Computed values

1. orthorhombic silica (Ama2), pressurized to 4 GPa: non-SCC DFTB (tight binding) volume per atom 12.4 A^3/atom [experiment: SiO2 (P3221) at ambient pressure: volume = 13.03 Å³/atom (diffraction)]
2. tetragonal Al1 Ni12 P3 (P4/mmm): vdW-DF-C09 (remark: doubtful: it includes the strain energy of another functional's geometry) formation enthalpy -0.38 eV per atom